AcOCl (space group P4/nmm, #129) was studied in r2SCAN, where its conduction-band effective mass equals 0.53 m_e.
Within r2SCAN, BaBO2(OH) (space group P21/c, #14) is found to have a conduction-band effective mass of 0.54 m_e.
Na2Zn(PO4)(OH) (space group P21/c) was studied in r2SCAN, where its elastic stiffness constant C44 equals 23.9 GPa, its elastic stiffness constant C55 equals 22.7 GPa, its elastic stiffness constant C66 equals 34.0 GPa, its elastic stiffness constant C15 equals 4.5 GPa, its elastic stiffness constant C25 equals -0.1 GPa and its elastic stiffness constant C35 equals -4.7 GPa.
Within r2SCAN, ZnCrSnSe4 (space group Imma) is found to have a net spin moment of 0.4 μB per atom.
Within r2SCAN, CsNa3P4O12·4H2O (space group Imm2, #44) is found to have an elastic stiffness constant C11 of 74.1 GPa, an elastic stiffness constant C12 of 18.7 GPa, an elastic stiffness constant C13 of 16.9 GPa, an elastic stiffness constant C22 of 64.5 GPa, an elastic stiffness constant C23 of 14.2 GPa and an elastic stiffness constant C33 of 42.9 GPa.
Within r2SCAN, TiVC2 (space group P63/mmc, #194) is found to have a volume-normalised absorption cross-section of a small spherical particle in water over 400–700 nm of 13 μm²/μm³ and a volume-normalised absorption cross-section of a small spherical particle in water over 700–1350 nm of 2.7 μm²/μm³.
Within r2SCAN shifted to the HSE06 gap, NaBi3O4I2 (space group Amm2, #38) is found to have a RI (long-wavelength limit) of 2.39, an optical permittivity ε_opt of 5.70, an optical constant n at 589 nm of 2.53, a static electronic birefringence of 0.144, a birefringence at a wavelength of 589 nm of 0.181 and a νd of 12.
In2TiO5 (space group Pnma, #62) was studied in r2SCAN, where its incompressibility equals 183 GPa.
Within r2SCAN, CaAg2TeSe4 (space group Imma, #74) is found to have a computed band gap in the presence of spin-orbit coupling of 0.00 eV.
AgSn2Se3S (space group R-3m) was studied in r2SCAN+rVV10, where its volume per atom equals 25 Å^3/atom.
Within r2SCAN, BaLaCuO2(BO3) (space group P4bm, #100) is found to have a magnitude of CQ(La) of 2.09 MHz, a maximum lanthanum nuclear quadrupole resonance (NQR) frequency of 0.448 MHz, a principal EFG component Vzz at the Cu site of -8.79 ×10²¹ V/m², a η of the EFG at Cu of 0.09, a magnitude of CQ(Cu) of 46.8 MHz and a maximum copper nuclear quadrupole resonance (NQR) frequency of 23.4 MHz.
Within r2SCAN, Sc6CoBi2 (space group P-62m, #189) is found to have an avg. Im ε_inter for λ from 800 to 2500 nm of 25.
HfRhIrIn (space group I-4m2, #119) was studied in r2SCAN, where its Hf-5d N(EF) per eV per Hf atom equals 0.26, its Rh-4d N(EF) per eV per Rh atom equals 0.23, its Ir-5d N(EF) per eV per Ir atom equals 0.18, its In-5s N(EF) per eV per In atom equals 0.019 and its In-5p N(EF) per eV per In atom equals 0.15.
Within r2SCAN, Hf4CuP (space group P4/mcc, #124) is found to have a L* (CIELAB colour) of 79, a color coordinate a* of -1, a colour coordinate b* of 2 and a C*ab of 2.
Within r2SCAN, Mg2Ir (space group Cmcm, #63) is found to have an average Mg Bader charge of 1.54 e and an average Ir Bader charge of -3.08 e.
V2Re (space group I4/mmm, #139) was studied in r2SCAN, where its reflectance (λ = 450 nm) equals 56 %, its reflectance (λ = 550 nm) equals 55 %, its reflectance (λ = 633 nm) equals 56 % and its reflectance (λ = 650 nm) equals 57 %.
CoAl6Ge2 (space group P-62m, #189) was studied in r2SCAN, where its modulus of rigidity equals 55.7 GPa, its Young's modulus equals 140 GPa, its Poisson coefficient equals 0.25, its ρ_calc equals 4.29 g cm⁻³, its bulk modulus equals 94.0 GPa and its universal anisotropy index A^U equals 0.33.
Within r2SCAN, Rb3TiOF5 (space group I4mm, #107) is found to have a volume per atom of 19 Å^3/atom.
NbCoPt6 (space group C2/m) was studied in r2SCAN, where its maximum ρλ over the transport axes equals 17.3 ×10⁻¹⁶ Ω m² and its degree of spin polarization of the current equals 8 %.
Within r2SCAN, Cs2UF8 (space group Imm2, #44) is found to have an average volume of cesium atoms by Bader partitioning of 36.5 Å^3, an average volume of uranium atoms by Bader partitioning of 13.0 Å^3 and an average volume of fluorine atoms by Bader partitioning of 15.9 Å^3.
BaNiTeO6 (space group P312) was studied in r2SCAN+SOC, where its magnitude of the valence-band spin splitting equals 65 meV and its spin splitting of the conduction band equals 6 meV.
GdCuW2O8 (space group P-1, #2) was studied in r2SCAN, where its volume per atom equals 13 Å^3/atom. As measured, it has a volume of 12.63 Å³/atom (diffraction).
Sr2SnN2 (space group Cmce, #64) was studied in r2SCAN, where its incompressibility equals 65 GPa.
NbVAl6 (space group P4/mmm, #123) was studied in r2SCAN, where its L* (CIELAB colour) equals 79, its color coordinate a* equals -2, its colour coordinate b* equals -2 and its C*ab equals 3.
Within r2SCAN, Fe4CoSi (space group P4/mmm, #123) is found to have an average Fe Bader charge of 0.04 e, an average Co Bader charge of -0.24 e and an average Si Bader charge of 0.07 e.
Within r2SCAN, K3Ho(PO4)2 (space group P21/m, #11) is found to have a number of electrons in occupied 2p states per O atom of 5.1 and a normalized first moment of the occupied O 2p projected density of states about the VBM of -2.41 eV.
Within r2SCAN, ScHfGa2 (space group Amm2) is found to have a number of electrons in occupied 4p states per Ga atom of 2.5 and a barycentre of the filled part of the Ga 4p band referenced to the Fermi energy of -2.45 eV.
Within r2SCAN, HfMnPt2 (space group P4/mmm, #123) is found to have an average volume of hafnium atoms by Bader partitioning of 12.2 Å^3, an average volume of manganese atoms by Bader partitioning of 11.2 Å^3 and an average volume of platinum atoms by Bader partitioning of 21.4 Å^3.
Within r2SCAN+rVV10, NH4B3H8 (space group Cmcm) is found to have a volume per atom of 7 Å^3/atom. Experiment gives it a volume of 7.75 Å³/atom (150 K, diffraction).
Cm2AsSe (space group R-3m, #166) was studied in r2SCAN+rVV10, where its barycentre of the filled part of the As 4p band referenced to the Fermi energy equals -3.03 eV, its number of electrons in occupied 4p states per Se atom equals 4.4 and its barycentre of the filled part of the Se 4p band referenced to the Fermi energy equals -4.62 eV.
Within r2SCAN, HfCu2Zn10 (space group Fmmm, #69) is found to have an elastic stiffness constant C11 of 174 GPa, an elastic stiffness constant C12 of 76.8 GPa, an elastic stiffness constant C13 of 81.0 GPa, an elastic stiffness constant C22 of 197 GPa, an elastic stiffness constant C23 of 87.8 GPa and an elastic stiffness constant C33 of 186 GPa.
CoPd4Cu (space group P4/mmm, #123) was studied in r2SCAN, where its number of electrons in occupied 3d states per Co atom equals 7.6, its barycentre of the filled part of the Co 3d band referenced to the Fermi energy equals -2.85 eV, its number of electrons in occupied 4d states per Pd atom equals 9.3, its barycentre of the filled part of the Pd 4d band referenced to the Fermi energy equals -2.75 eV, its number of electrons in occupied 3d states per Cu atom equals 9.8 and its barycentre of the filled part of the Cu 3d band referenced to the Fermi energy equals -2.20 eV.